Simulation summary

| Crystal | Symmetry | Case | Functional | Remark | Result | experiment |
|---|---|---|---|---|---|---|
| gamma-Si3N4 | Fd-3m | +5.4% shear strain between [001] and [110] | DFT (r2SCAN) | - | calculated smallest direct gap 3.293 eV | unstrained Si3N4 (c (cubic), Fd-3m): band gap = 4.8 eV |
| Cd$_2$Sn$_2$AsP$_2$Sb | C2 | - | SG4 | - | formation energy -0.01 eV/atom | - |
| Pb$_3$CdS$_2$Se$_2$ | R3m | +3.6% shear strain between [11-20] and [1-100] | BLYP | - | calculated smallest direct gap 0.737 eV | - |
| Ba$_2$RuAlO$_6$ (barium ruthenium aluminum oxide) | Fm$\bar{3}$m | - | HSE12 | not the ground state | lowest optical phonon at the zone centre (negative if imaginary) 144.1 cm⁻¹ | - |
| orthorhombic Cu2GeSe3 | Imm2 | - | DFT (LDA) | - | volume 20.6 Å³/atom | Cu2GeSe3 (Cc): volume = 21.48 Å³/atom (293 K, diffraction) |
| SrO3 | Aea2 | - | DFT (r2SCAN) | - | mean electron effective mass 1.22 m_e | - |
| CoAuSn$_4$ intermetallic | P4/mmm | - | PET-OMat-S (machine-learned potential) | - | formation energy -0.09 eV/atom | - |
| V2ZnN | P63/mmc | - | MACE-MPA-0 (machine-learned potential) | - | shear modulus (Hill average) 82.46 GPa; Young's modulus (Hill average) 213.3 GPa; elastic constant C11 251.1 GPa; elastic constant C12 101.1 GPa; elastic constant C13 141.4 GPa; elastic constant C33 301.7 GPa | - |
| Pb$_2$SrHf$_2$O$_7$ (lead strontium hafnium oxide) | I4/mmm | - | DFT (r2SCAN) | - | hole mass (harmonic mean over directions) 1.196 m_e | - |
| HfTa$_2$W$_3$ intermetallic | Cmm2 | - | PET-OMAD-S (machine-learned potential) | - | shear modulus (Hill average) 42.34 GPa; Young's modulus (Hill average) 118.7 GPa; Poisson's ratio (Hill average) 0.402; longitudinal speed of sound in a polycrystal 3.821 km/s; transverse speed of sound in a polycrystal 1.546 km/s; elastic Debye temperature 202.4 K | - |
| Ba4PbTe5 | I4/mmm | - | rev-vdW-DF2 | without LO-TO splitting | highest zone-center phonon frequency 127 cm-1 | - |
| Pt$_3$SeS$_5$ | P3m1 | - | r2SCAN+D3(BJ) | - | lattice constant a 3.578 Å; lattice constant c 15.39 Å; density 8.025 g/cm³; mean distance to the nearest neighbour 2.404 Å | - |